First-principles data

## C18H12Br4 [P-1], +2.4% biaxial strain in the (001) plane
r²SCAN+D3(BJ) results
atomic volume: 13.1 Å³/atom

## Y3Sc2In2N7 [I4/mmm]
HSE06 results
theoretical bandgap energy: 1.37 eV

## orthorhombic MgPbSe2Sn3Te3 [Amm2], +1% biaxial strain in (001), no Poisson relaxation
PBEsol results
remark: doubtful: the gap is so narrow that the bands may be crossed or inverted
theoretical minimum direct band gap: 0.094 eV

## orthorhombic CN3Si4 [Cmmm]
PBEsol results
density of states within about 0.2 eV of the Fermi energy: 0.241 states/eV per atom

## hexagonal xenon [P63/mmc], at 2 gigapascals
PBEsol+D3(BJ) results
atomic volume: 42.4 Å³/atom

## hexagonal CuGa3NiPdY3 [P-6]
AM05 results
remark: doubtful: it includes the strain energy of another functional's geometry
formation energy: -0.68 eV/atom

## tetragonal CoGeRuZr [P42/mmc]
PBEsol results
atomic volume: 14.3 Å³/atom

## tetragonal Cu14MnSn [P4/mmm]
HSE06 results
density of states within about 0.4 eV of the Fermi energy: 0.230 states/eV per atom
spin polarization around the Fermi energy: 1.25 %
maximum local spin moment: 4.443 μB

## rhombohedral PtRu [R-3m]
LDA results
B0: 342 GPa

## monoclinic NbO5Ta [Pm], biaxially strained by +0.8% in the (001) plane
HSE06 results
theoretical bandgap energy: 2.92 eV

## HfNiSiAs [P4/nmm]
r²SCAN results
formation energy: -0.68 eV/atom

## monoclinic Cu6GeSc2 [C2/m], at 3 gigapascals
r²SCAN results
lattice constant a: 8.478 angstrom
b-axis length: 5.206 angstrom
unit cell dimension c: 5.791 angstrom
theoretical density: 7.158 g/cm^3
average nearest-neighbor distance: 2.429 angstrom
min. Sc–1NN distance: 2.721 angstrom

## Pb4Hg3S6Se [R3m]
PBEsol results
theoretical minimum direct band gap: 0.400 eV

## C6H14N8NiO2 [P21/c], at 8 GPa
r²SCAN+rVV10 results
atomic volume: 6.9 Å³/atom
lab value: C6H14N8NiO2 (P21/c) at ambient pressure: volume 8.97 Å³/atom (100 K, diffraction)

## tetragonal Al2CoHf2Ir2Ni [P-4m2], -1% uniaxial strain parallel to [100]
r²SCAN results
unit cell dimension c: 6.241 angstrom
theoretical density: 12.86 g/cm^3
average nearest-neighbor distance: 2.663 angstrom
min. Ni–1NN distance: 2.667 angstrom
distance from nickel to the furthest atom in its first coordination sphere: 2.699 angstrom
average strain perpendicular to the loading direction: 0.331 %

## monoclinic AuSb3Sn2 [Cc]
PET-OMat-S (machine-learned potential) results
softest optical mode frequency at q = 0 (negative if unstable): 23.57 cm⁻¹

## Cr2Ir [Fd-3m]
optB88-vdW results
density of states within about 0.2 eV of the Fermi energy: 0.757 states/eV per atom

## monoclinic PdV5 [C2/m], biaxially strained by -2.25% in the (001) plane
r²SCAN+rVV10 results
atomic volume: 13.0 Å³/atom

## rhombohedral La2MgO6Si [R-3]
HSE06 results
average electron effective mass: 0.70 m0

## Ag2MnF6 [C2/m]
HSE06 results
maximum local spin moment: 2.745 μB

## EuHCl [P4/nmm], +1% uniaxial strain along [110]
PBEsol+U results
maximum local spin moment: 6.778 μB

## As3SeS2Cl3 [P1], P1 order with 40% unlike pairs
LDA results
remark: doubtful: it includes the strain energy of another functional's geometry
ΔE vs. R3 order: 85.24 meV atom⁻¹

## tetragonal PtRhV2 [P4/mmm]
PBEsol results
θD^el: 457.3 K

## tetragonal Ca2GaNaO4 [I-42m]
LDA results
formation energy: -2.57 eV/atom